Computed values

Y2GeO5 (Cmc2_1) (+2% (001) biaxial strain, out-of-plane dimension fixed) was studied in SCAN0, where its computed minimum direct energy gap equals 4.918 eV. Within ωB97X, gamma-GaSe is found to have a computed minimum direct energy gap of 5.969 eV. Experiment gives GaSe (R3m) a band gap of 2.0 eV. InAl3AsSb3 (R3m) (lattice parameters set to InAl3PSb3 values) was studied in HSE06, where its computed minimum direct energy gap equals 1.433 eV. K3BrI2 (P-3m1) was studied in N12, where its computed minimum direct energy gap equals 3.787 eV. Within optB86b-vdW, Ba4N2FBr (R-3m) is found to have a computed minimum direct energy gap of 1.013 eV. Ba3SrAg4Se6 (Cm) (-1.5% (100) biaxial strain, out-of-plane dimension fixed) was studied in PBEsol, where its computed minimum direct energy gap equals 1.039 eV. Within B3PW91, Mg2Hg3Se3Te2 (R3m) (+3% biaxial strain in the (0001) plane) is found to have a computed minimum direct energy gap of 0.337 eV. Pb2SrS3 (Immm) was studied in HSE06, where its computed minimum direct energy gap equals 2.106 eV.